DFT results

[LDA] TaS2, sheet: E_vac − EF = 6.15 eV
[SCAN] Co2Cu2AlIn in #156, 1 + 1 superlattice: net spin moment = 0.58 μ_B/atom
[r2SCAN+D3(BJ)] ordered In0.5Ga0.5Se, 2D form, two layers, parallel, Se over Se (remark: doubtful): IP = 6.16 eV
[HSE06@PBE] ordered In0.5Ga0.5Te, 2D form, two layers, turned 180°, Te over Te: calculated minimum vertical band gap = 1.718 eV
[PET-OMAD-S (machine-learned potential)] Ti2TaVMo2 in #44, 1 + 1 superlattice: volume per atom = 16.0 Å³ per atom
[r2SCAN+rVV10] ordered W0.5Mo0.5Se2 in #187: compression modulus = 51 GPa
[GLLB-SC] GaN in #194: orientationally averaged effective hole mass (harmonic average) = 0.478 mₑ; vs experimental value: GaN (P63mc): hole mass = 0.6 m_e (300 K)
[PBE+D3] ordered In0.5Ga0.5S, 2D form, two layers, turned 180°, S over In: calculated Eg = 1.50 eV
[PBE+D3] Bi2S3, 2D form, two layers, parallel, S over a deeper S: electron affinity = 5.49 eV
[HSEsol] BiSbS3, 2D form: calculated Eg = 1.36 eV
[GGA-PBEsol] PtIrCo in P3m1 (remark: not the ground state; doubtful: it includes the strain energy of another functional's geometry): heat of formation = 0.05 eV/atom
[GGA-PBE] ordered AlSb0.5As0.5 in #31, 2 + 2 superlattice: effective mass of electrons = 0.40 mₑ
[LDA] ordered GaSe0.5S0.5, 2D form, two layers, turned 180°, S over Ga (remark: doubtful): IP = 5.64 eV
[GGA-PBE] WGe2 in I4/mmm: crystallographic density Dx = 11.80 g/cm3, mean NN distance = 2.701 Å, length of lattice vector a = 3.343 Å, c-axis length = 8.287 Å, average bond length from Ge to its 10 closest atoms = 2.747 Å; vs experimental value: density = 12.1 g/cm³ (MoSi2 type, X-ray density, Ge-rich limit of homogeneity range, X-ray powder diffraction), a = 3.32, c = 8.192 Å (powder, diffraction)
[LDA] HfTiSiGe in Pm: volume per atom = 15.9 Å³ per atom
[revPBE] BaSrTi2O6 in #123, 1 + 1 superlattice (remark: doubtful): orientationally averaged effective hole mass (harmonic average) = 1.138 mₑ